Computed values

* TaCuAl (space group I4mm, #107): PET-OMAD-S (machine-learned potential) volume 14.5 Å³ per atom
* rocksalt CaTe, +4.5% equibiaxial strain in (110): PBE0 calculated band gap 2.92 eV [measured: unstrained CaTe (Fm-3m): optical gap 4.1 eV]
* CaY₂Cu (space group P4/mmm, #123): r2SCAN volume 29.2 Å³ per atom
* BaScF₅ (space group P4/mmm, #123): PET-MAD-S 1.6 (machine-learned potential) bulk modulus 103 GPa
* TaPd (space group P4/nmm): optB88-vdW density of states within about 0.2 eV of the Fermi level 0.600 states/eV per atom, mean Fermi velocity 4.302 10⁵ m/s
* BaGaAl (space group P4/nmm, #129): HISS calculated band gap 0.00 eV
* Ag₂PbSnCl₆ (space group R3, #146): HSE06 elastic Debye temperature 91.52 K
* Pd₄Al₃ (space group Immm, #71): PBEsol formation energy -0.74 eV per atom
* ordered Al₀.₂₅Sc₀.₂₅In₀.₅N (space group Cmmm, #65): GW (G₀W₀@HSE06) calculated smallest direct gap 2.249 eV
* Mg₂PbSnS₄ (space group P2/m, #10): PBEsol hole mass (harmonic mean over directions) 0.320 m_e, shear modulus (Hill average) 35.17 GPa, Young's modulus (Hill average) 90.09 GPa, Poisson's ratio (Hill average) 0.281, longitudinal speed of sound in a polycrystal 4.840 km/s
* Pt₃SSe₂Te₃ (space group P3m1, #156), uniaxial strain ∥ [1-100]: +1%: r2SCAN+D3(BJ) density of states within about 0.2 eV of the Fermi level 0.285 states/eV per atom, energy relative to the unstrained cell 0.861 meV/atom, uniaxial stress, positive in tension 1.124 GPa
* Nb₂C (space group Pnnm, #58): optB88-vdW volume 14.0 Å³ per atom
* HfNb3P4 (space group Pm-3m): HSE06 shear modulus (Hill average) 107.8 GPa, Young's modulus (Hill average) 269.3 GPa, elastic constant C11 465.3 GPa, elastic constant C12 35.56 GPa, elastic constant C44 65.29 GPa, Poisson's ratio (Hill average) 0.249
* HfPtNiSi₂ (space group I-4m2, #119): r2SCAN+SOC density of states within about 0.2 eV of the Fermi level 0.593 states/eV per atom
* Na2LiTaS4 (space group P-42m), +2% uniaxial strain along [100], other dimensions held: PET-OMat-S+D3(BJ) (machine-learned potential) energy relative to the unstrained cell 1.169 meV/atom, uniaxial stress, positive in tension 0.531 GPa
* ordered KMgP₀.₅Sb₀.₅ (space group P4mm, #99): r2SCAN volume 28.4 Å³ per atom
* Sn₃S₄Se₂ (space group Cm, #8): rVV10 bulk modulus 36 GPa
* Li₂MnSnSe₄ (space group I-4, #82): PBEsol+U+SOC mean electron effective mass 0.30 electron masses
* ordered Rb₀.₇₅K₀.₂₅H (space group Cmmm, #65): OFR2 formation energy -0.23 eV per atom
* MoTi₂Al (space group Fm-3m, #225): r2SCAN density of states within about 0.2 eV of the Fermi level 0.663 states/eV per atom, mean Fermi velocity 3.275 10⁵ m/s
* Fe₄TiSi₃ (space group P4/mmm, #123): MS2 formation energy -0.59 eV per atom
* GeGa₂Te₄ (space group R-3m, #166): rVV10 formation energy -0.14 eV per atom
* ordered BiSBr₀.₅I₀.₂₅Cl₀.₂₅ (space group Fmm2, #42): rVV10 (remark: doubtful: it relaxed to a cell whose proportions differ from the given one's by over 8%) volume 31.9 Å³ per atom
* W₂MoGeC₄ (space group P3m1, #156), -0.5% equibiaxial strain in (11-20): HSE03 calculated band gap 0.00 eV